Computed values

Within PET-OMat-S (machine-learned potential), ReO3-type tungstia (under an applied pressure of 5 GPa) is found to have a volume of 14.0 Å³/atom. In experiments on WO3 (P21/c) at ambient pressure, the volume is 13.22 Å³/atom (diffraction).
Within SCAN, NiPt2Si3Ti3 (P3m1, no. 156) is found to have a hole mass (harmonic mean over directions) of 2.441 m_e.
B2 PdAl (Pm-3m) was studied in GW (G₀W₀@PBEsol), where its density of states within about 0.2 eV of the Fermi level equals 0.311 states/eV per atom and its mean Fermi velocity equals 10.54 10⁵ m/s.
RhTi3 (Cmcm, no. 63) was studied in PBEsol, where its energy of formation equals -0.45 eV/atom.
Within r²SCAN, ordered Cs0.25Rb0.75GdTe2 (R-3m, no. 166) (remark: without LO-TO splitting) is found to have a top optical phonon of 143 cm-1.
L12 Fe3Ga (under uniaxial strain of +1.5% in the [111] direction, other dimensions fixed) was studied in PBEsol+SOC, where its net moment equals 1.73 μB/atom.
Within HISS, AlIrMnNi (Pmmm, no. 47) (remark: doubtful: it relaxed to a cell whose proportions differ from the given one's by over 8%) is found to have a net moment of 1.26 μB/atom.
Within r²SCAN, CFe2LaSi2Y (Cm, no. 8) (under uniaxial strain of +2.4% in the [010] direction, other dimensions fixed) is found to have a mean distance to the nearest neighbour of 2.182 Å, a shortest distance from C to its first shell of neighbours of 1.780 Å and a longest distance from C to its first shell of neighbours of 1.784 Å.